Calculated properties

| formula | symmetry | system | method | remark | result | experimental value |
|---|---|---|---|---|---|---|
| Co2AgCu2 | C2/m | +2% uniaxial strain along [001] | EAM (force field) | - | strain-induced change in total energy 0.616 meV/atom; tension-positive uniaxial stress 0.720 GPa | - |
| LaScAl2O6 | I-42m | - | DFT (PBEsol) | - | hole effective mass (harmonic mean over directions) 1.008 m_e | - |
| Al2Zn2NiGd | Cmcm, No. 63 | - | PBE+U | - | largest single-site spin moment (m_max) 6.920 Bohr magnetons | - |
| cubic BaTiO3 | Pm-3m | - | DFT (PBEsol) | without LO-TO splitting | highest phonon wavenumber at q = 0 (without LO–TO splitting) 467 1/cm | BaTiO3 (P4mm): highest zone-centre phonon = 515 cm⁻¹ (single crystal, Raman) |
| Al3Ga3P4As2 | Pmm2, No. 25 | - | DFT (PBE) | - | longest center-to-vertex distance in the Ga coordination polyhedron 2.462 Å | - |
| Lu4IrAuAg2 | R-3m | -3.6% uniaxial strain along [0001], other dimensions held | DFT-LDA | - | density of electronic states g(E) within roughly 0.2 eV on either side of the Fermi level 0.553 states/eV per atom | - |
| GaInAsSb | Pm, No. 6 | - | PET-MAD-S 1.6 (machine-learned potential) | - | volume per atom 28.6 Å³/atom | - |
| α-VSO5 | P4/n, No. 85 | opposite spins on successive (100) layers | DFT (PBEsol) | - | total magnetic moment per atom 0.00 μB per atom | - |
| MoTiCN | Cm, No. 8 | - | SevenNet-0 (machine-learned potential) | - | wavenumber of the lowest-lying optical phonon at the Brillouin zone centre (negative if imaginary) 56.79 1/cm | - |
| Cr3PO7 | R3m | - | MACE-MPA-0 (machine-learned potential) | - | Hill-averaged shear modulus G_H 31.02 GPa; polycrystalline Young's modulus (Hill) 86.70 GPa; elastic tensor component C11 155.7 GPa; elastic tensor component C12 124.0 GPa; elastic tensor component C13 124.2 GPa; elastic tensor component C33 240.9 GPa | - |
| PdCoFe2 | P4/mmm, No. 123 | ε_[100] = +0.8%, uniaxial | DFT (PBE) | - | lattice constant c 6.706 Å; theoretical density 9.037 g/cm³; nearest-neighbor distance averaged over all atoms 2.516 Å; min. Fe–1NN distance 2.458 Å; longest center-to-vertex distance in the Fe coordination polyhedron 2.999 Å; strain averaged over the two transverse directions -0.256 % | - |
| ordered In0.5Ga0.5N | R-3m, No. 166 | - | DFT (PBEsol) | - | volume per atom 11.0 Å³/atom | - |
| VTaO4 | Cmmm, No. 65 | in the TaNbO4 lattice | DFT (PBE) | - | nearest-neighbor distance averaged over all atoms 2.017 Å; ⟨d⟩ from the V site to its 6 NNs 2.068 Å | - |
| ordered Ga0.5Al0.5N | Pmn21, No. 31 | +3% equibiaxial strain in (100), other strain components zero | GLLB-SC | - | hole effective mass (harmonic mean over directions) 0.639 m_e | - |
| TiZrHfN3 | P3m1, No. 156 | (0001) biaxial strain, ε = -1.5% | PET-MAD-S 1.6 (machine-learned potential) | - | strain-induced change in total energy 5.873 meV/atom; mean biaxial stress (tension positive) -5.694 GPa | - |
| ZrSi3O8 | P2/m | - | DFT-LDA | - | wavenumber of the lowest-lying optical phonon at the Brillouin zone centre (negative if imaginary) 148.8 1/cm | - |
| CuNaBr2 | P4/mmm, No. 123 | - | DFT (PBE) | doubtful: the gap is so narrow that the bands may be crossed or inverted | computed direct band gap 1.070 eV | - |
| Zr2PbBaO6 | Amm2, No. 38 | - | PBE0@PBE | - | computed band gap 5.87 eV | - |
| GaAlNd2O6 | R-3, No. 148 | (0001) biaxial strain, ε = +1.5% | PW91 | - | computed band gap 0.00 eV | - |
| TiNI | - | freestanding sheet, uniaxial ε = +1% along the shortest lattice translation | DFT (PBEsol) | - | unit-cell parameter a 3.528 Å; unit-cell edge length b 3.933 Å; nearest-neighbor distance averaged over all atoms 2.269 Å; separation of the outermost nuclei along the surface normal 5.721 Å; min. N–1NN distance 1.999 Å; longest center-to-vertex distance in the N coordination polyhedron 2.023 Å | - |
| antifluorite Rb2Se | - | - | DFT (PBEsol) | - | Hill-averaged shear modulus G_H 7.06 GPa; polycrystalline Young's modulus (Hill) 18.41 GPa; elastic tensor component C11 26.94 GPa; elastic tensor component C12 9.99 GPa; elastic tensor component C44 6.25 GPa | - |
| TiSnPb2O6 | Pmm2, No. 25 | - | r2SCAN meta-GGA | - | volume per atom 13.2 Å³/atom | - |
| NbAlO4 | Cmmm, No. 65 | (001) biaxial strain, ε = -1% | PET-OMat-S (machine-learned potential) | - | volume per atom 10.6 Å³/atom | - |
| MoMn2 | P63/mmc, No. 194 | - | PET-OMat-S (machine-learned potential) | - | Hill-averaged shear modulus G_H 93.84 GPa; polycrystalline Young's modulus (Hill) 251.1 GPa; elastic tensor component C11 388.4 GPa; elastic tensor component C12 194.1 GPa; elastic tensor component C13 185.7 GPa; elastic tensor component C33 418.3 GPa | - |